Within RPA@r2SCAN, Ni2In-type strontium fluoride (space group P6₃/mmc) is found to have a ΔE_f of -4.04 eV atom⁻¹. When SrF2 (Fm-3m) is measured, the formation enthalpy is -289 kcal/mol (298 K). Within r²SCAN, Hg2 S3 Se3 Zn4 (space group P3m1) is found to have a calculated smallest valence-to-conduction band gap at the same k-point of 0.923 eV. Within r²SCAN, zinc telluride (+2.4% uniaxial strain along [110]) is found to have a volume per atom of 28.8 Å3/atom. In the lab, unstrained ZnTe (F-43m) shows a volume of 28.22 Å³/atom (diffraction). Within GGA-PBEsol, Nb₂Mo₃ intermetallic (space group I4/mmm) is found to have a frequency of the lowest Γ-point optical mode (negative values denote imaginary frequencies) of 113.0 cm⁻¹, a basal-plane ρ_e-ph at room temperature of 4.672 μΩ·cm, a c-axis resistivity due to electron-phonon scattering at room temperature of 5.630 μΩ·cm, a λ_ep of 0.261 and a 300 K electron mean free path of 17.30 nm. Experiment gives Nb0.4Mo0.6 (alloy, bcc, Im-3m) an electron–phonon coupling constant of 0.31 (by McMillan's formula). Within HSE06, fluorite titanium dioxide (space group Fm-3m) is found to have a volume per atom of 9.1 Å3/atom. As measured, TiO2 (P42/mnm) has a volume of 10.40 Å³/atom (diffraction). Pb3Ge4 (space group R-3m) was studied in PET-OMAD-S (machine-learned potential), where its volume per atom equals 30.4 Å3/atom. Ruddlesden-Popper barium orthostannate was studied in HSE06+BSE, where its RI at 589 nm (incl. excitons) equals 2.134. CrB-type YGe (space group Cmcm) was studied in r2SCAN+SOC, where its density of states N(E) averaged over approximately E_F ± 0.2 eV equals 0.455 states/eV per atom and its mean magnitude of the group velocity on the Fermi surface equals 4.975 10⁵ m/s. NaTlIn2Cl4 (space group P2/m) was studied in r2SCAN+rVV10, where its conduction-band effective mass equals 0.49 m_e. TiMo2Ru3 (space group P4/mmm) was studied in r²SCAN, where its density of states N(E) averaged over approximately E_F ± 0.2 eV equals 0.813 states/eV per atom. Within r²SCAN, ordered Ge₀.₅Si₀.₅C (space group P-4m2) is found to have a unit cell dimension a of 3.156 Å, a unit-cell parameter c of 4.457 Å, a ρ of 4.665 g/cm3, a mean nearest-neighbour (NN) spacing of 1.915 Å, a shortest center-to-vertex distance in the Si coordination polyhedron of 1.896 Å and a maximum first-shell bond length around silicon of 1.896 Å. IrN2 (space group P21/c) (+2.4% biaxial strain in the (010) plane) was studied in GGA-PBEsol (remark: without LO-TO splitting), where its top zone-centre optical mode equals 826 cm⁻¹.